Simulation summary

Formula & Symmetry & Case & Method & Result & expt. \\
\hline
Ti₂CoNi₉ & No. 123 & - & r2SCAN & ε_2 at 3 eV excluding the intraband (Drude) term 20; ε_2 at 5 eV excluding the intraband (Drude) term 7.1 & - \\
SrZn₁₃ & No. 226 & - & r2SCAN & Zn 3d orbital occupancy per atom 10; centre of gravity of the occupied Zn 3d states with respect to the Fermi energy -8.08 eV & - \\
CsNa₂Cd₂Cl₇ & No. 139 & - & r2SCAN+rVV10 & hull distance 18 meV per atom; cohesive energy 3.07 eV per atom; crystallographic density D_x 3.53 g/cm³ & - \\
C₁₃H₂₃BrO & No. 4 & - & r2SCAN+rVV10 & absolute value of the nuclear quadrupole coupling constant of bromine 475 MHz; Br NQR frequency ν_NQR (highest line) 237 MHz & - \\
Rb2SrZrSe4 & P2/m & - & r2SCAN+rVV10 & E_f -1.75 eV per atom & - \\
Y₂Pd₃GaGe₄ & No. 115 & - & r2SCAN & Y 4d projected DOS at the Fermi level (states/eV per Y atom) 0.32; Pd 4d projected DOS at the Fermi level (states/eV per Pd atom) 0.15; Ga 4s projected DOS at the Fermi level (states/eV per Ga atom) 0.009; Ga 4p projected DOS at the Fermi level (states/eV per Ga atom) 0.099; Ge 4s projected DOS at the Fermi level (states/eV per Ge atom) 0.034; Ge 4p projected DOS at the Fermi level (states/eV per Ge atom) 0.21 & - \\
Sc3Mg2Pd3 & P63/mcm & - & r2SCAN & real permittivity ε′ at 633 nm -9.4; imaginary part of the dielectric constant at a wavelength of 633 nm 15 & - \\
BaMgGe & No. 129 & - & r2SCAN & germanium electric field gradient (EFG) asymmetry parameter 0.00; absolute value of the nuclear quadrupole coupling constant of germanium 12.4 MHz; Ge NQR frequency ν_NQR (highest line) 2.06 MHz & - \\
MgNbRh₂ & No. 139 & - & r2SCAN & absolute value of the nuclear quadrupole coupling constant of niobium 9.56 MHz; Nb NQR frequency ν_NQR (highest line) 1.59 MHz; Rh-site V_zz 0.59 ×10²¹ V/m²; rhodium electric field gradient (EFG) asymmetry parameter 0.00 & - \\
C₄H₃NO₄S₄ & No. 14 & - & r2SCAN+rVV10 shifted to the HSE06 gap & refractive index (589 nm, 39° from c) 1.81; refractive index n at 34° from [100] (λ = 589 nm) 2.60; refractive index at 589 nm for light polarized along b 2.70 & - \\
TaCuAu₂ & No. 99 & - & r2SCAN & σ_abs/V for a small spherical nanoparticle in water at λ = 400–700 nm 19 μm²/μm³; σ_abs/V for a small spherical nanoparticle in water at λ = 700–1350 nm 4.4 μm²/μm³ & - \\
Sc2Pt2Ga & C2/c & - & r2SCAN & spectral width of the indefinite-permittivity range 0.00 eV; avg. Im ε_inter for λ from 800 to 2500 nm 43 & - \\
K3CeTa2O9 & P-3m1 & - & r2SCAN & E_f -2.79 eV per atom & - \\
Ca₂PdNbO₆ & No. 11 & - & r2SCAN & ⟨V_Bader⟩(Ca) 11.4 Å^3; ⟨V_Bader⟩(Pd) 12.6 Å^3; ⟨V_Bader⟩(Nb) 8.8 Å^3; ⟨V_Bader⟩(O) 12.8 Å^3 & - \\
Rb₃Dy₂HoO₆ & No. 12 & - & r2SCAN & electron effective mass along a 0.56 m0; electron effective mass m_e* along the b direction 0.56 m0; electron effective mass perpendicular to the ab plane 0.64 m0 & - \\
C₁₄H₁₈Cl₂N₂Pd & No. 2 & - & r2SCAN+rVV10 shifted to the HSE06 gap & direct absorption edge (α = 1 μm⁻¹) 4.49 eV; theoretical offset of the absorption onset above the band gap 0.39 eV; direct absorption edge (α = 10 μm⁻¹) 5.27 eV; coefficient of direct absorption for 589 nm light 0.00 per μm; ideal PCE at 0.5 μm absorber thickness (direct transitions only) 0.0 % & - \\
BiSbI6 & C2 & - & r2SCAN+rVV10 & conduction-band mass along the layers 0.70 m0; electron density-of-states effective mass 1.6 m0; effective density of states in the conduction band at 300 K 5.1e+19 cm⁻³; gap to the next-higher conduction band 0.09 eV; hole effective mass m_h* 1.6 m0; in-plane m_h* 1.7 m0 & - \\
C₇H₆ClN₅Zn & No. 9 & - & r2SCAN+rVV10 & elastic stiffness C44 6.5 GPa; elastic stiffness C55 8.0 GPa; elastic stiffness C66 8.6 GPa; elastic stiffness C15 -5.7 GPa; elastic stiffness C25 1.5 GPa; elastic stiffness C35 -0.4 GPa & - \\
Y₂Zr₃Ir₂ & No. 12 & - & r2SCAN & bulk resistivity times mean free path along the axis where the product is largest 27.4 ×10⁻¹⁶ Ω m² & - \\
SrCaRuO₄ & No. 107 & - & r2SCAN & Ru–O nearest-neighbor distance 1.93 angstrom; Ca–O nearest-neighbor distance 2.29 angstrom; Sr–O nearest-neighbor distance 2.35 angstrom & - \\
LaCo2Si & P63/mmc & - & r2SCAN & ε_2 at 0.5 eV excluding the intraband (Drude) term 49; ε_2 at 0.75 eV excluding the intraband (Drude) term 36; ε_2 at 1 eV excluding the intraband (Drude) term 24; ε_2 at 1.25 eV excluding the intraband (Drude) term 22; ε_2 at 1.5 eV excluding the intraband (Drude) term 22; ε_2 at 2 eV excluding the intraband (Drude) term 17 & - \\
Mg₂Rh₂PdZn₅ & No. 127 & - & r2SCAN & density of states at the Fermi level 0.38 per eV per atom & - \\
URuS3 & Pnma & 99Ru Mössbauer spectrum & r2SCAN & Ru isomer shift δ (vs. Ru metal) -0.68 mm/s; Ru quadrupole coupling constant -0.52 mm/s; Ru-site V_zz -6.73 ×10²¹ V/m²; ruthenium electric field gradient (EFG) asymmetry parameter 0.40 & - \\
Ca₂NiWO₆ & No. 12 & - & r2SCAN+U & largest spin magnetic moment in an atom-centered sphere 1.70 μB & Ca2NiWO6 (P21/c): ordered moment 1.94 μB (for Ni, 10 K, neutron powder diffraction) \\